First-principles data

Cu4PtY in F-43m, No. 216 was studied in PET-OMat-S (machine-learned potential) (remark: without LO-TO splitting), where its highest-frequency Γ mode without LO–TO splitting equals 288 cm^-1. When GeO2 (P42/mnm) is measured, the static permittivity is 14.5 (single crystal, in the basal plane, infrared reflectance). Within GGA-PBEsol, rutile GeO2 in P42/mnm, No. 136 (Pnnm before geometry optimization) is found to have a static dielectric constant of 13.9. ScAg2In in Fm-3m was studied in GGA-PBEsol, where its frequency of the lowest Γ-point optical mode (negative values denote imaginary frequencies) equals 99.08 cm^-1. Within GGA-PBE, TiTaAlC in P63mc is found to have an electronic density of states near the Fermi level (within about 0.4 eV) of 0.346 states/eV per atom. Within PBE+D3, Ag2AsBiO6 in R3, No. 146 (constrained to the Ag2BiSbO6 lattice) is found to have a computed energy band gap of 0.00 eV. Within GGA-PBE, LaTaP2Cl2 in R-3m (at 2 GPa) is found to have an atomic volume of 22.5 A^3/atom. A two-dimensional crystal of MoSeTe was studied in DFT-LDA, where its computed Eg (direct) equals 0.299 eV. ordered Cd0.5Zn0.5O in Pmc21, No. 26 (biaxial ε∥ = +2.25%, (010) plane) was studied in GGA-PBEsol, where its atomic volume equals 14.1 A^3/atom. Within PBE+U, CoFe2O10Zn7 in P1, No. 1 is found to have an atomic volume of 12.6 A^3/atom. LaO12Sb5 in R-3m, No. 166 (biaxial ε∥ = +1.5%, (0001) plane) was studied in SCAN, where its computed Eg (direct) equals 3.680 eV. Ni2Pt in I4/mmm, No. 139 was studied in GGA-PBE, where its atomic volume equals 12.6 A^3/atom. Within GGA-PBEsol, TaIrCoAl in P4mm is found to have a Debye temperature derived from elastic moduli of 398.6 K. Within PET-OMAD-S+D3(BJ) (machine-learned potential), As2Ta in C2/m, No. 12 (biaxial ε∥ = +1.6%, (010) plane) is found to have an E_strain of 7.859 meV/atom and a mean biaxial stress (tension positive) of 4.526 GPa. A two-dimensional crystal of InSe (+1.2% in-plane uniaxial strain perpendicular to the shortest lattice vector) was studied in PBE0@PBE, where its computed Eg (direct) equals 2.748 eV. Within r²SCAN, ordered Ta0.5Nb0.5N in P-6, No. 174 is found to have an electronic density of states near the Fermi level (within about 0.4 eV) of 0.120 states/eV per atom. lithium niobate-type MgO3Ti was studied in PBE+U, where its hole conductivity effective mass (directional harmonic mean) equals 1.931 m_0.